{"compound": "BaAu2Sn", "space_group": "R-3m", "method": "rev-vdW-DF2", "calculated energy gap [eV]": 0.0}
{"compound": "Ga4AlN4P", "space_group": "R3m", "method": "LDA", "calculated energy gap [eV]": 0.0}
{"compound": "NiAs-type BaO", "space_group": "P6_3/mmc", "system": "[1-100] axis strained uniaxially by -1.2%", "method": "r2SCAN", "calculated energy gap [eV]": 2.9, "expt.": "unstrained BaO (NaCl structure, Fm-3m): band gap 3.98 eV (2 K, direct, at X)"}
{"compound": "CoRh", "space_group": "Amm2", "method": "AM05", "calculated energy gap [eV]": 0.0}
{"compound": "AgCNS", "space_group": "C2/c", "system": "+1.5% shear strain between [010] and [100]", "method": "DD-RSH-CAM", "calculated energy gap [eV]": 4.5, "expt.": "AgCNS (C2/c): band gap 3.4 eV (powder, nanostructure, diffuse reflectance)"}
{"compound": "ScAu4Zn3", "space_group": "P4/mmm", "method": "r²SCAN+SOC", "calculated energy gap [eV]": 0.0}
{"compound": "Zr8LiPdAg2", "space_group": "I4/mmm", "system": "+3% [100]/[001] shear strain", "method": "HSE12", "calculated energy gap [eV]": 0.0}
{"compound": "Cu2SiS3", "space_group": "Cmc2_1", "system": "-1% (001) biaxial strain", "method": "mTASK", "calculated energy gap [eV]": 2.1, "expt.": "unstrained Cu2SiS3 (Cc): band gap 2.56 eV (powder)"}
{"compound": "Ba2Ta2O7", "space_group": "Imma", "system": "+1.2% [001]/[010] shear strain", "method": "DD-r²SCANH", "calculated energy gap [eV]": 5.2}
{"compound": "Rb2AuCuSe2", "space_group": "C2/m", "system": "at the lattice parameters of Rb2AuCuTe2", "method": "SOGGA11", "calculated energy gap [eV]": 1.0}
{"compound": "wurtzite GaP", "space_group": "P63mc", "method": "r2SCAN", "calculated energy gap [eV]": 1.7, "expt.": "GaP (wurtzite, P63mc): band gap 2.13 eV (nanostructure, 4 K)"}
{"compound": "Hf3TaN4", "space_group": "Pmm2", "system": "[100] axis strained uniaxially by +1.5%", "method": "LDA", "calculated energy gap [eV]": 0.0}
{"compound": "ordered Mg0.5Zn0.5O", "space_group": "P-4m2", "system": "at 10 gigapascals", "method": "LDA", "calculated energy gap [eV]": 2.1, "expt.": "Mg0.5Zn0.5O (alloy, P63mc): band gap 4.5 eV (film)"}
{"compound": "YAlO3", "space_group": "R-3", "method": "HSE06", "calculated energy gap [eV]": 6.5}
{"compound": "La2CoGa", "space_group": "R3m", "method": "HSE06", "calculated energy gap [eV]": 0.0}
{"compound": "Ga2Al3P3As2", "space_group": "R3m", "system": "-1% (0001) biaxial strain", "method": "HSE06", "calculated energy gap [eV]": 1.8}
{"compound": "wurtzite CdS", "space_group": "P63mc", "system": "-1% uniaxial strain along [0001]", "method": "HLE17", "calculated energy gap [eV]": 2.2, "expt.": "unstrained CdS (greenockite, P63mc): band gap 2.4 eV"}
{"compound": "cubic perovskite BaMoO3", "space_group": "Pm-3m", "method": "HSE12s+SOC", "calculated energy gap [eV]": 0.0}
{"compound": "Ti2Pt2GeSi", "space_group": "R3m", "system": "uniaxial ε_[0001] = -2.25%, ε_⊥ = 0", "method": "GW (G0W0@r²SCAN)", "calculated energy gap [eV]": 1.3}
{"compound": "Ge13C", "space_group": "I-4m2", "system": "+2% biaxial strain in the (001) plane, other dimensions held", "method": "r2SCAN", "calculated energy gap [eV]": 0.0}
{"compound": "Sn2Si2CGe3", "space_group": "Amm2", "method": "HSE06", "calculated energy gap [eV]": 0.0}
{"compound": "Ga2NP", "space_group": "R3m", "system": "+3% (0001) biaxial strain", "method": "HSE06", "calculated energy gap [eV]": 0.0}
{"compound": "Li2MgCdBiSb", "space_group": "Pmm2", "system": "+1.8% [001]/[100] shear strain", "method": "PBEsol", "calculated energy gap [eV]": 0.3}
{"compound": "AuIrS2", "space_group": "R-3m", "system": "[0001] axis strained uniaxially by +2%", "method": "RS-DDH", "calculated energy gap [eV]": 1.6}